TiCo2Al5 [P2/m, #10]
functional: r²SCAN
V/N: 14 A^3/atom

TaTe3 [P21/m]
functional: rVV10
V/N: 29 A^3/atom

TaMo2C2 [P4/mbm]
functional: PET-MAD-S 1.6 (machine-learned potential)
V/N: 11 A^3/atom

V2FePt5 [Cmmm]
functional: MACE-MPA-0 (machine-learned potential)
V/N: 15 A^3/atom

SrBiO2Br [P21/m]
functional: HSE06
V/N: 23 A^3/atom
experiment: SrBiO2Br (Cmcm): volume 20.88 Å³/atom (diffraction)

Cu3Ga3S4O2 [P-1, #2]
functional: PBEsol
V/N: 16 A^3/atom

Zr3Ta3Si2Ge [P-62m, #189]
functional: r2SCAN+SOC
V/N: 18 A^3/atom

Ag5AuSn4Sb4 [P-1, #2]
functional: PBEsol
remark: doubtful: the cells may differ in a second way, such as a distortion that only some of them made, so their differences needn't come from the stated change
V/N: 23 A^3/atom

ZrRu2SiGe [I4mm, #107]
functional: MACE-MPA-0 (machine-learned potential)
V/N: 16 A^3/atom

Sc2Au4ZnGa [R-3m, #166]
functional: PET-OMAD-S (machine-learned potential)
V/N: 17 A^3/atom

SnHg3Se4 [I-42m, #121]
functional: r²SCAN
V/N: 32 A^3/atom

W6Si3C2N [P2]
functional: PBEsol
V/N: 13 A^3/atom

Sc4O [Cmce, #64]
functional: PBEsol
V/N: 19 A^3/atom

Fr2PoCl4Br2 [I4/mmm, #139]
functional: PBEsol
V/N: 35 A^3/atom

B3AlNP3 [Amm2, #38]
functional: r²SCAN
V/N: 12 A^3/atom

BaPdP [P63/mmc, #194]
functional: r²SCAN
V/N: 24 A^3/atom

CuPd5In2SnSb [Pm, #6]
functional: r²SCAN
V/N: 19 A^3/atom

Rh4CoGa5 [P4/mmm, #123]
functional: r²SCAN
remark: doubtful
V/N: 13 A^3/atom

BaPbNb2O6 [P4/mmm, #123]
functional: PBEsol
V/N: 13 A^3/atom

WPd4 [I4/m, #87]
functional: r²SCAN
V/N: 15 A^3/atom

Na2Li2HfO4 [C2/m, #12]
functional: r²SCAN
V/N: 12 A^3/atom

MgIr2In [Fm-3m, #225]
functional: PBEsol
V/N: 16 A^3/atom

ilmenite-type magnesium metagermanate [R-3, #148]
functional: SCAN
V/N: 10 A^3/atom
experiment: volume 9.67 Å³/atom (diffraction)

MoW5Ir4Ni2 [Cm, #8]
functional: PBEsol
V/N: 14 A^3/atom